{"formula": "O6 Pb2 Sn1 Ti1", "sg": "Amm2, No. 38", "xc": "PBE", "remark": "without LO-TO splitting", "highest-frequency Γ mode without LO–TO splitting [cm^-1]": 752}
{"formula": "Mo1 O12 Te3", "sg": "P4/mmm, No. 123", "xc": "PET-OMat-S (machine-learned potential)", "remark": "without LO-TO splitting", "highest-frequency Γ mode without LO–TO splitting [cm^-1]": 923}
{"formula": "Hg1 In1", "sg": "R-3m, No. 166", "case": "+2.4% biaxial strain in the (0001) plane, other dimensions held", "xc": "PET-OMAD-S (machine-learned potential)", "remark": "without LO-TO splitting", "highest-frequency Γ mode without LO–TO splitting [cm^-1]": 118}
{"formula": "Cl2 Mg4 N1 P1", "sg": "I-4m2, No. 119", "xc": "PET-OMAD-S (machine-learned potential)", "remark": "without LO-TO splitting", "highest-frequency Γ mode without LO–TO splitting [cm^-1]": 618}
{"formula": "SnZn5S3Se3", "sg": "P3m1", "xc": "MACE-MPA-0 (machine-learned potential)", "remark": "without LO-TO splitting", "highest-frequency Γ mode without LO–TO splitting [cm^-1]": 322}
{"formula": "As2 Ga2 In1 N1", "sg": "P3m1, No. 156", "xc": "LDA", "remark": "without LO-TO splitting", "highest-frequency Γ mode without LO–TO splitting [cm^-1]": 578}
{"formula": "MgAl3B8", "sg": "Pmmm", "xc": "r²SCAN", "remark": "without LO-TO splitting", "highest-frequency Γ mode without LO–TO splitting [cm^-1]": 975}
{"formula": "2H-silicon", "case": "+4.5% biaxial strain in the (0001) plane, other dimensions held", "xc": "EDIP (force field)", "remark": "without LO-TO splitting", "highest-frequency Γ mode without LO–TO splitting [cm^-1]": 627, "lab value": "unstrained Si (4-layer polytype, P63/mmc): highest zone-centre phonon 516 cm⁻¹ (powder, Raman at room temperature)"}